Calculated properties

Task: estimate the DFT (PBEsol) result for TlNiGaF6 in P312 (remark: without LO-TO splitting).
Answer: top zone-centre optical mode 519 cm⁻¹

Task: estimate the HLE16 result for rhombohedral Na4BaAs2 in R-3m, No. 166 (+2% equibiaxial strain in (10-10)).
Answer: calculated bandgap 1.26 eV

Task: estimate the MS1 result for monoclinic Rb4BeAsP in Cm, No. 8 (remark: doubtful: it includes the strain energy of another functional's geometry).
Answer: E − E(R3m ordering) -0.642 meV per atom

Q: What does PET-OMAD-S (machine-learned potential) give for CuAu-ordered CuInS2 in P-4m2 (+0.8% biaxial strain in the (001) plane)?
A: The average volume per atom is 20.9 A^3/atom.
Experimentally, unstrained CuInS2 (I-42d) has a volume of 21.20 Å³/atom (diffraction).

Q: What does DFT-LDA give for tetragonal BiSF in P4/nmm, No. 129?
A: The GH is 18.28 GPa, the E_Hill is 51.99 GPa, the elastic modulus C11 is 166.3 GPa, the elastic modulus C12 is 80.52 GPa and the elastic modulus C13 is 82.11 GPa.

Task: estimate the AM05 result for tetragonal CoNi5 in P4/mmm, No. 123.
Answer: calculated bandgap 0.00 eV

Q: What does PET-OMat-S (machine-learned potential) give for trigonal Hg2Zn2SeTe3 in P3m1, No. 156?
A: The elastic modulus C44 is 14.25 GPa, the Poisson's ratio (Voigt–Reuss–Hill average) is 0.314, the longitudinal wave velocity of the polycrystalline aggregate is 3.072 km/s, the polycrystalline transverse sound velocity is 1.601 km/s and the Debye temperature from elastic constants is 168.6 K.

Q: What does r2SCAN meta-GGA give for LaTa2Si2C in P4/mmm?
A: The calculated bandgap is 0.00 eV.